Calculated properties

## SiGeO4 (space group Cmmm)
revPBE results
remark: doubtful: it includes the strain energy of another functional's geometry
heat of formation: -1.80 eV per atom

## cristobalite-type AlPO₄ (space group I4̄)
MACE-MPA-0 (machine-learned potential) results
volume: 16.4 Å3/atom
experimental value: AlPO4 (P3221): volume = 12.88 Å³/atom (298 K, diffraction)

## InAlCO (space group P3m1), Sn_In defect, 1 in 9
GGA-PBEsol results
remark: doubtful
electronic density of states near the Fermi level (within about 0.4 eV): 0.082 states/eV per atom

## Sn₂Ge₅Si (space group P3m1), In_Sn defect (next to 3 Ge and 1 Si), 1 in 8
GGA-PBEsol results
ΔE_sub: 0.30 eV

## GeSi₂N₄ (space group Cc)
GGA-PBEsol results
lattice parameter a: 6.539 angstrom
b-axis lattice constant: 9.335 angstrom
lattice constant c: 5.688 angstrom

## ZrSiO4 (space group I41/amd), (110) surface, 9.4 Å film
HSE06@PBE results
CBM depth below vacuum: 2.74 eV

## rock-salt BaO(110) (space group Fm3̄m), 6.0 Å film
GGA-PBE results
average nearest-neighbour interatomic distance: 2.701 angstrom
film thickness measured between the outermost atomic centers: 3.767 angstrom
shortest interatomic distance: 2.666 angstrom

## Mg2SnSiN4 (space group C2), Ga substituting for Si, 1 in 4
GGA-PBE results
remark: doubtful: it includes the strain energy of another functional's geometry
ΔE_sub: 3.76 eV

## MoC(110) (space group F4̄3m), 4.9 Å film
GGA-PBEsol results
surface energy σ: 1.99 J m-2

## NbSnPtSe₄S₂, sheet
optB88-vdW results
heat of formation: -0.43 eV per atom

## HfSnSe₄ (space group P2/m), sheet, 1 layer
PET-OMAD-S (machine-learned potential) results
remark: doubtful: it includes the strain energy of another functional's geometry
heat of formation: -0.78 eV per atom

## Zr₂Ga (space group I4/mcm), Oᵢ⁰ defect, 24-atom cell, Zr-rich
GGA-PBEsol results
formation energy E_f: -5.08 eV

## alpha-Sr₂VO₄
r²SCAN results
electronic density of states near the Fermi level (within about 0.2 eV): 0.299 states/eV per atom
spin polarization ratio near the Fermi energy: 97.68 %
maximum site-projected spin moment: 0.999 μ_B

## CdZnS₂(112̄0) (space group R3m), 3.9 Å film
HSE06 results
CBM depth below vacuum: 3.21 eV

## AgAl(101̄1) (space group R3̄m), 7.7 Å film
r²SCAN results
remark: doubtful: it includes the strain energy of another functional's geometry
surface energy σ: 0.92 J m-2

## B20 CoSi (space group P213), In substituting for Si, 1 in 16
r²SCAN results
remark: doubtful: it includes the strain energy of another functional's geometry
ΔE_sub: 2.69 eV

## NbSe₂ (space group P6₃/mmc), sheet, 1 layer
vdW-DF-cx results
workfunction: 5.63 eV
experimental value: NbSe2 (P63/mmc): work function = 5.9 eV

## wurtzite MgTe (space group P63mc), neutral Li interstitial, 36-atom cell
GGA-PBE results
maximum atomic displacement in the host lattice: 0.079 angstrom

## ZrGa2 (space group Cmmm), (010) surface, 6.5 Å film
PET-OMat-S (machine-learned potential) results
surface energy σ: 1.18 J m-2

## PdPt₃S₄ (space group Fmmm), V_S⁰ defect, 24-atom cell
HSE06@PBE results
theoretical widest gap in the density of states around E_F: 1.132 eV
theoretical energy gap between occupied and unoccupied states: 1.132 eV

## Ta₄W₂CN₅ (space group Pm)
GGA-PBEsol results
theoretical energy band gap: 0.00 eV

## Ti₂AlC MAX phase, V_C⁰ defect, 32-atom cell
GGA-PBEsol results
electronic density of states near the Fermi level (within about 0.4 eV): 0.492 states/eV per atom

## V₂HfTa₂C₅(010) (space group Imm2), 4.4 Å film
MACE-MPA-0 (machine-learned potential) results
surface energy σ: 1.90 J m-2

## WTiSiGe (space group Pmm2), Ge_W⁰ defect, 32-atom cell
GGA-PBEsol results
electronic density of states near the Fermi level (within about 0.4 eV): 0.470 states/eV per atom